CaFeOSe (Cmc21): calculated and measured properties

Band gap: experiment: 2.11 eV (polar orthorhombic layered polymorph (Cmc21), powder, diffuse reflectance UV-visible spectroscopy) | calculated: GW (G₀W₀@r2SCAN) 1.91 eV; r²SCAN 1.33 eV; HSE06 3.03 eV